First-principles data

According to r2SCAN shifted to the HSE06 gap+SOC, Li2GeAt4 [No. 12] has a calculated onset above band gap of 0.10 eV, an onset of direct absorption at 10 per μm of 2.08 eV, a direct absorption at 589 nm of 11 per μm and an efficiency of an ideal solar cell 0.5 μm thick by direct absorption of 29.1 %.

When MgGeF6·6H2O (P21/c) is measured, the volume is 10.17 Å³/atom (diffraction). At the r2SCAN+rVV10 level, MgGeF6·6H2O [No. 14] shows a volume of 9.7 Å³ per atom.